MS2 gives a neutral missing O atom in magnesium orthogermanate in Fd3̄m (28-atom cell, from the pure elements) (remark: doubtful: it includes the strain energy of another functional's geometry) a defect formation enthalpy ΔH_f of 4.58 eV. PW91 predicts that Pb₄C₃Ge(112̄0) in P3m1 (9.8 Å film) has an electron affinity (EA) of 4.16 eV. PBEsol predicts that lead chromate(010) in Cmmm (13.4 Å film) has a mean nearest-neighbour distance of 1.948 Å, a film thickness measured between the outermost atomic centers of 12.46 Å and a smallest interatomic separation of 1.828 Å. WC gives the (001) surface of MoAlB MAB phase in Cmcm (7.7 Å film) (remark: doubtful: it includes the strain energy of another functional's geometry) a specific surface energy of 3.00 J/m^2. HSE06@PBE predicts that a 2D form of β-gallium(II) sulfide (3 layers) has a calculated energy gap of 2.60 eV. As measured, GaS (beta-GaS, hexagonal layered, P63/mmc) has a band gap of 2.44 eV (few layers, 10.3 nm, spectroscopic imaging ellipsometry). WC gives a neutral N self-interstitial in GeSi₂N₄ in Cc (28-atom cell) a total magnetic moment per cell of 1 Bohr magnetons and a maximum spin magnetic moment on a single atom of 0.169 Bohr magnetons. LDA gives ordered Sn₀.₅Si₀.₅O₂ in C222₁ a m_e* of 0.53 m0. PBE+D3(BJ) predicts that a 2D form of SnCuO₂ in P4mm (3 layers) (remark: doubtful) has a near-Fermi-level density of states (DOS, window half-width ≈ 0.2 eV) of 0.362 states/eV per atom. MACE-MPA-0+D3(BJ) (machine-learned potential) predicts that Al₃N₂P in Imm2 has an incompressibility of 154 GPa. PBEsol predicts that Cs2Pt3S2Se2 in Fmm2 (remark: doubtful) has a m_e* of 0.96 m0. PBE predicts that a neutral Ag vacancy (6-fold site) in Ag5Pb2O6 in P-31m (26-atom cell, from the pure elements) has a defect formation enthalpy ΔH_f of 0.47 eV. PBE gives ordered AlP₀.₈As₀.₂(112̄0) in R3m (5.9 Å film) a mean nearest-neighbour distance of 2.364 Å, a film thickness measured between the outermost atomic centers of 4.556 Å and a smallest interatomic separation of 2.332 Å. PBEsol predicts that LiGeNO in Pca2₁ has a calculated density of 4.174 g/cm³, a mean nearest-neighbour distance of 1.812 Å, an a-axis lattice constant of 5.405 Å, a lattice constant b of 6.467 Å, a c of 4.989 Å and an average bond length from Ge to its 4 closest atoms of 1.836 Å. WC gives Mg-site Al (next to 6 Se) in Mg₃SSe₂ in P3̄m1 (16.7% Al) (remark: doubtful) a total magnetic moment per cell of 0.138 Bohr magnetons and a maximum spin magnetic moment on a single atom of 0.034 Bohr magnetons. PBEsol predicts that the (010) surface of Mg3ZnCd2Te6 in Cm (20.4 Å film) has a specific surface energy of 0.33 J/m^2. PBEsol predicts that Hf substituting for Zr (next to 2 Ni, 7 Si and 4 Zr) in Zr2CoNiSi4 in Pm (25% Hf) has a near-Fermi-level density of states (DOS, window half-width ≈ 0.4 eV) of 0.399 states/eV per atom. PBEsol predicts that ScGaAl2P4 in Pm has a m_e* of 0.36 m0. PBE predicts that ordered Ta₀.₅Nb₀.₅N(100) in Imm2 (8.9 Å film) has a mean nearest-neighbour distance of 2.158 Å, a film thickness measured between the outermost atomic centers of 7.247 Å and a smallest interatomic separation of 2.050 Å. GLLB-SC gives Mg₃CdH₅F₃ in Amm2 a m_e* of 0.59 m0. PBEsol predicts that a neutral missing Ga atom (site 1 of 3) in Ga₃B₄As₇ in Cm (42-atom cell, from the pure elements) has a defect formation enthalpy ΔH_f of 0.65 eV. PBE predicts that a film, in (001) orientation, of niobium (about 10 Å thick, with Ag for the outermost Nb) has a WF of 4.42 eV. PBEsol predicts that ordered Mo₀.₅W₀.₅IrO₄ in P1̄ has a cell volume per atom of 11.0 Å³ per atom. vdW-DF-cx gives SnGeSi4 in P-1 a calculated largest spacing between adjacent energy levels near the Fermi level of 0.418 eV and a calculated occupied-unoccupied gap of 0.418 eV. PBE+rVV10L predicts that Al-site Ga in RuNiAl₂ in Fm3̄m (1 in 16) has a near-Fermi-level density of states (DOS, window half-width ≈ 0.4 eV) of 0.367 states/eV per atom.